First-principles data

crystal & space group & case & theory & remark & result & expt. \\
\hline
Ga$_{2}$SeSi & #122 & (100) biaxial strain, ε = +0.5% & GGA-PBEsol & doubtful & average high-frequency dielectric constant 13.30; long-wavelength refractive index n$_{∞}$ averaged over polarisation directions 3.647 & - \\
In3AlP3As & Amm2 & +2.4% biaxial strain in the (010) plane, other dimensions held & r²SCAN & doubtful & average high-frequency dielectric constant 9.822; long-wavelength refractive index n$_{∞}$ averaged over polarisation directions 3.134 & - \\
IInO$_{6}$Ra & #149 & - & DFT-LDA & - & average high-frequency dielectric constant 3.425; long-wavelength refractive index n$_{∞}$ averaged over polarisation directions 1.851 & - \\
MgO$_{4}$Y$_{2}$ & #63 & - & GGA-PBEsol & - & average high-frequency dielectric constant 4.223; long-wavelength refractive index n$_{∞}$ averaged over polarisation directions 2.055 & - \\
BaZrO3 & R-3 & - & r²SCAN & - & average high-frequency dielectric constant 3.923; long-wavelength refractive index n$_{∞}$ averaged over polarisation directions 1.981; optical anisotropy Δn (n$_{e}$ − n$_{o}$) -0.077 & BaZrO3 (Pm-3m): electronic permittivity = 4 \\
ZrSiC2 & P3m1 & - & GGA-PBEsol & doubtful & average high-frequency dielectric constant 14.85; long-wavelength refractive index n$_{∞}$ averaged over polarisation directions 3.853 & - \\
Al$_{2}$AsCuS$_{2}$ & #119 & - & GGA-PBEsol & doubtful & average high-frequency dielectric constant 7.713; long-wavelength refractive index n$_{∞}$ averaged over polarisation directions 2.777 & - \\
Br$_{3}$In$_{2}$Na & #71 & - & BLYP & - & average high-frequency dielectric constant 4.254; long-wavelength refractive index n$_{∞}$ averaged over polarisation directions 2.062 & - \\
AlF$_{6}$La & #225 & - & GGA-PBEsol & - & average high-frequency dielectric constant 1.988; long-wavelength refractive index n$_{∞}$ averaged over polarisation directions 1.410; optical anisotropy Δn (n$_{e}$ − n$_{o}$) 0.000 & - \\
Ca$_{2}$CdO$_{6}$Te & #146 & - & r²SCAN+D3(BJ) & - & average high-frequency dielectric constant 3.770; long-wavelength refractive index n$_{∞}$ averaged over polarisation directions 1.942; optical anisotropy Δn (n$_{e}$ − n$_{o}$) -0.023 & - \\
AsNa$_{2}$O$_{8}$PSr$_{2}$ & #38 & - & GGA-PBEsol & - & average high-frequency dielectric constant 2.813; long-wavelength refractive index n$_{∞}$ averaged over polarisation directions 1.677 & - \\
LuMgNO & P4/mmm & +3% biaxial strain in the (110) plane, other dimensions held & GGA-PBEsol & doubtful & average high-frequency dielectric constant 7.075; long-wavelength refractive index n$_{∞}$ averaged over polarisation directions 2.660 & - \\
Bi$_{2}$Se$_{3}$ & #114 & - & r²SCAN & doubtful & average high-frequency dielectric constant 11.60; long-wavelength refractive index n$_{∞}$ averaged over polarisation directions 3.406 & Bi2Se3 (R-3m): electronic permittivity = 29 (single crystal, in the basal plane, infrared optics) \\
Br$_{5}$ClCs$_{2}$Ga$_{2}$ & #1 & - & GGA-PBEsol & - & average high-frequency dielectric constant 3.063; long-wavelength refractive index n$_{∞}$ averaged over polarisation directions 1.750 & - \\
KSe$_{4}$TaTl$_{2}$ & #121 & - & r²SCAN+D3(BJ) & - & average high-frequency dielectric constant 6.091; long-wavelength refractive index n$_{∞}$ averaged over polarisation directions 2.468; optical anisotropy Δn (n$_{e}$ − n$_{o}$) -0.307 & - \\
Sr4Y3Sc5O16 & Pm & - & GGA-PBEsol & - & average high-frequency dielectric constant 4.454; long-wavelength refractive index n$_{∞}$ averaged over polarisation directions 2.110 & - \\
RbSTl & #156 & - & r²SCAN+D3(BJ) & - & average high-frequency dielectric constant 5.125; long-wavelength refractive index n$_{∞}$ averaged over polarisation directions 2.264 & - \\
At$_{3}$Ca$_{5}$P$_{3}$Sr & #8 & - & r²SCAN+D3(BJ) & - & average high-frequency dielectric constant 5.677; long-wavelength refractive index n$_{∞}$ averaged over polarisation directions 2.383 & - \\
S$_{2}$Si & #43 & - & r²SCAN & - & average high-frequency dielectric constant 3.977; long-wavelength refractive index n$_{∞}$ averaged over polarisation directions 1.994 & - \\
BaLa$_{2}$O$_{6}$Ti & #146 & - & PBEsol+U & - & average high-frequency dielectric constant 4.821; long-wavelength refractive index n$_{∞}$ averaged over polarisation directions 2.196; optical anisotropy Δn (n$_{e}$ − n$_{o}$) -0.091 & - \\
PtSeSr$_{2}$ & #123 & - & GGA-PBEsol & doubtful & average high-frequency dielectric constant 8.578; mean κ$_{lat}$ (T = 300 K) 5.103 W/(m·K); lattice thermal conductivity κ$_{⊥}$ (normal to c) at 300 K 5.251 W/(m·K); lattice contribution to the c-axis thermal conductivity at 300 K 4.806 W/(m·K); average lattice thermal conductivity of the isotopically pure crystal at 300 K 5.188 W/(m·K); long-wavelength refractive index n$_{∞}$ averaged over polarisation directions 2.929 & - \\
Ga$_{5}$InP$_{7}$Sc & #160 & - & GGA-PBEsol & doubtful & average high-frequency dielectric constant 10.87; long-wavelength refractive index n$_{∞}$ averaged over polarisation directions 3.296 & - \\
Ag$_{3}$NaSe$_{4}$Zr & #215 & - & HLE16 & - & average high-frequency dielectric constant 4.103; long-wavelength refractive index n$_{∞}$ averaged over polarisation directions 2.026; optical anisotropy Δn (n$_{e}$ − n$_{o}$) 0.000 & - \\
K2CaCdP2 & P-4m2 & - & GGA-PBEsol & doubtful & average high-frequency dielectric constant 7.105; mean κ$_{lat}$ (T = 300 K) 1.892 W/(m·K); lattice thermal conductivity κ$_{⊥}$ (normal to c) at 300 K 2.209 W/(m·K); lattice contribution to the c-axis thermal conductivity at 300 K 1.257 W/(m·K); average lattice thermal conductivity of the isotopically pure crystal at 300 K 1.908 W/(m·K); long-wavelength refractive index n$_{∞}$ averaged over polarisation directions 2.665 & - \\
BiBrCa$_{4}$Te$_{2}$ & #139 & - & GGA-PBEsol & doubtful & average high-frequency dielectric constant 7.674; long-wavelength refractive index n$_{∞}$ averaged over polarisation directions 2.770 & - \\
Mg4GeSe5 & I4/m & +1.5% biaxial strain in the (001) plane & GGA-PBEsol & doubtful: two programs disagree under PBEsol & average high-frequency dielectric constant 11.16; long-wavelength refractive index n$_{∞}$ averaged over polarisation directions 3.340 & - \\
CdO$_{16}$W$_{4}$Zn$_{3}$ & #3 & - & r²SCAN+D3(BJ)-ATM & - & average high-frequency dielectric constant 4.804; long-wavelength refractive index n$_{∞}$ averaged over polarisation directions 2.192 & - \\
O$_{5}$SiSr$_{3}$ & #140 & - & r²SCAN & - & average high-frequency dielectric constant 3.262; long-wavelength refractive index n$_{∞}$ averaged over polarisation directions 1.806; optical anisotropy Δn (n$_{e}$ − n$_{o}$) -0.002 & O5SiSr3 (P4/ncc): refractive index = 1.795 (at 589 nm, greatest principal value) \\
AlInLa$_{2}$O$_{6}$ & #148 & - & r²SCAN+D4 & - & average high-frequency dielectric constant 4.420; long-wavelength refractive index n$_{∞}$ averaged over polarisation directions 2.102; optical anisotropy Δn (n$_{e}$ − n$_{o}$) -0.075 & - \\
Cu$_{3}$S$_{3}$TaTe & #160 & - & r²SCAN & - & average high-frequency dielectric constant 6.527; long-wavelength refractive index n$_{∞}$ averaged over polarisation directions 2.555 & - \\
Cd$_{2}$Mg$_{2}$S$_{3}$Se & #25 & - & r²SCAN & - & average high-frequency dielectric constant 6.453; long-wavelength refractive index n$_{∞}$ averaged over polarisation directions 2.540 & - \\
S$_{3}$Sc$_{4}$SeTe$_{3}$ & #5 & - & GGA-PBEsol & doubtful & average high-frequency dielectric constant 13.94; long-wavelength refractive index n$_{∞}$ averaged over polarisation directions 3.733 & - \\